First-principles data

compound & symmetry & case & theory & workfunction [eV] & experiment \\
\hline
MoTe$_{2}$ & P2$_{1}$/m & 2D form, 2 monolayers & LDA & 4.8 & MoTe2 (1T' (monoclinic), P21/m): work function 4.5 eV (film, UPS) \\